Computed values

Compound, Space group, System, Functional, Average volume per atom [Å³ per atom], expt.
trigonal CoFe5Te6, P-3m1, -, MACE-MPA-0 (machine-learned potential), 18, -
rhombohedral NbTaLi2O6, R3, "ε_[0001] = -0.8%, uniaxial", DFT (PBE), 11, -
tetragonal Ni3Pd2Fe, P4mm, -, EAM (force field), 12, -
rock-salt PbS, -, -, AM05, 26, "volume = 25.91 Å³/atom (150 K, diffraction)"